DFT results

In the lab, Pb2Nb2O7 (Fd-3m) shows a = 10.508 Å (cubic pyrochlore). Pb2Nb2O7 (space group Fd-3m) was studied in PBE, where its lattice constant a equals 10.81 Å, its density equals 7.499 g/cm³, its mean distance to the nearest neighbour equals 2.104 Å, its shortest distance from Nb to its first shell of neighbours equals 2.015 Å and its longest distance from Nb to its first shell of neighbours equals 2.015 Å. Within PBE+D4, Al2PSb (space group P3m1) is found to have a volume of 24.4 Å³ per atom. tetragonal scheelite NaO4I (+3% biaxial strain in the (001) plane, other dimensions held) was studied in optB88-vdW, where its energy relative to the unstrained cell equals 7.137 meV/atom and its mean in-plane stress, positive in tension equals 2.319 GPa. Zn4SnSiO8 (space group #82) (on the lattice of Zn4GeSiO8) was studied in PBE, where its mean electron mass equals 0.27 electron masses. Rb6ClBr5 (space group #12) (+1% biaxial strain in the (100) plane) was studied in LDA, where its calculated band gap equals 3.71 eV. Within PBE, HfSiC2 (space group #25) is found to have a density of states within about 0.2 eV of the Fermi level of 0.366 states/eV per atom. Within LDA, ordered GaP0.25Sb0.75 (space group #25) (on the lattice of In4PSb3) is found to have a density of states within about 0.2 eV of the Fermi level of 0.049 states/eV per atom. CaF2-type PtGa2 was studied in PBEsol, where its density of states within about 0.2 eV of the Fermi level equals 0.393 states/eV per atom, its mean Fermi velocity equals 10.34 10⁵ m/s, its shear modulus (Hill average) equals 26.57 GPa, its Young's modulus (Hill average) equals 74.63 GPa, its elastic constant C11 equals 150.6 GPa and its elastic constant C12 equals 119.5 GPa. ZnCdTe2 (space group P-4m2) (at 1.5 GPa) was studied in PBEsol, where its volume equals 30.7 Å³ per atom. Within r2SCAN+D3(BJ), HfPtS4 (hafnium platinum sulfide) (space group #10) is found to have a volume of 20.5 Å³ per atom. Within PBE, TiTaCSi (space group #160) (at 4.5 GPa) is found to have a change in volume of -2.356 %. Within PBE, ordered PtGe0.5Si0.5 (space group #26) (-3% uniaxial strain along [010]) is found to have a volume of 16.0 Å³ per atom. Within PBEsol, HfSnS4 (space group P21/m) is found to have a volume of 20.3 Å³ per atom. Within HSE06@PBE, TlO4Cl (space group #216) (+1.5% biaxial strain in the (110) plane) is found to have a calculated smallest direct gap of 6.180 eV. In the lab, unstrained LiNbO3 (R-3) shows a volume of 11.26 Å³/atom (diffraction). ilmenite-type lithium niobate (+1.2% biaxial strain in the (10-10) plane) was studied in PET-OMAD-S (machine-learned potential), where its volume equals 11.2 Å³ per atom. Within r²SCAN, Ge3HfTi2O9 (space group P4mm) (remark: doubtful: it includes the strain energy of another functional's geometry) is found to have an energy of formation of -2.38 eV per atom.